{"formula": "tetragonal IrRbCsCl4Br2", "sg": "I-4m2", "case": "under biaxial strain of +2.4% in the (001) plane", "xc": "DFT (r2SCAN)", "average volume per atom [Å³ per atom]": 30.7}
{"formula": "Si", "sg": "Pm-3m", "case": "started as R-3m", "xc": "DFT-LDA", "average volume per atom [Å³ per atom]": 15.7, "measured": "Si (Fd-3m): volume = 20.02 Å³/atom (298 K, diffraction)"}
{"formula": "rhombohedral NbRb3SeTe3", "sg": "R3m", "xc": "optB88-vdW", "average volume per atom [Å³ per atom]": 40.9}
{"formula": "tetragonal ZnCuAgGeTe4", "sg": "I-4", "xc": "DFT (PBEsol)", "average volume per atom [Å³ per atom]": 28.0}
{"formula": "cubic IrHf3", "sg": "Pm-3n", "xc": "MACE-MPA-0 (machine-learned potential)", "average volume per atom [Å³ per atom]": 19.5}
{"formula": "PuTl3", "sg": "Pm-3m", "xc": "TM", "average volume per atom [Å³ per atom]": 25.6}
{"formula": "trigonal MgPb5Se3Te3", "sg": "P3m1", "xc": "MACE-MPA-0 (machine-learned potential)", "average volume per atom [Å³ per atom]": 31.1}
{"formula": "Mo2Se3Te", "sg": "P-1", "case": "P-1 order with 41% unlike pairs", "xc": "rVV10", "average volume per atom [Å³ per atom]": 23.1}